We ran HSE03 on SeTe3Zn4 in P-4m2 and found that its calculated minimum direct band gap is 1.924 eV.

When Hf2S7SeTi2 in Cm is calculated with PBE0, the calculated band-gap energy is 1.45 eV.

We ran LDA on In4SSeTe2 in P3m1 and found that its average volume per atom is 30.4 Å^3/atom.

We ran RPBE on S2Zr in P4_2/nmc (remark: doubtful: it includes the strain energy of another functional's geometry) and found that its ΔE relative to Fm-3m is -60.88 meV/atom.

When Si4TiW in Amm2 is calculated with PBE, the average volume per atom is 14.1 Å^3/atom.

When ZnO in Fm-3m (on the lattice of NiO) is calculated with PBEsol, the ν_VRH is 0.359, the polycrystalline longitudinal sound velocity is 7.466 km/s, the transverse elastic wave velocity in the polycrystal is 3.499 km/s and the θD from elastic constants is 570.2 K. Measurements on unstrained ZnO (P63mc) find a longitudinal speed of sound of 6.4 km/s (300 K) and a Debye temperature of 414 K (calorimetric, T→0 limit from published cryogenic heat capacities). Measurements on unstrained ZnO (wurtzite, P63mc) find a transverse speed of sound of 2945 m/s. Measurements on unstrained ZnO (zincite, P63mc) find a Poisson's ratio of 0.357.

When CoFe2Ni in Pmm2 is calculated with EAM (force field) (remark: doubtful: it relaxed to a cell whose proportions differ from the given one's by over 8%), the GH is 54.52 GPa, the modulus of elasticity (Hill average) is 146.7 GPa, the ν_VRH is 0.345, the polycrystalline longitudinal sound velocity is 5.264 km/s, the transverse elastic wave velocity in the polycrystal is 2.561 km/s and the θD from elastic constants is 380.1 K.

We ran PBE+U on CrGeKO4 in P2_13 and found that its ΔEf is -2.03 eV/atom.

When N4Si2Ti in Cc is calculated with GFN1-xTB (tight binding), the average volume per atom is 10.4 Å^3/atom.

When S6Sn2Ti in P-3m1 is calculated with PBE+D3(BJ), the ΔEf is -0.79 eV/atom.

When GaRu in Pnma is calculated with PET-OMAD-S (machine-learned potential), the average volume per atom is 14.4 Å^3/atom. Measurements on GaRu (Pm-3m) find a volume of 13.64 Å³/atom (diffraction).

We ran PBE+D3(BJ) on CuBiBr2I2 in P2/m and found that its calculated minimum direct band gap is 0.337 eV.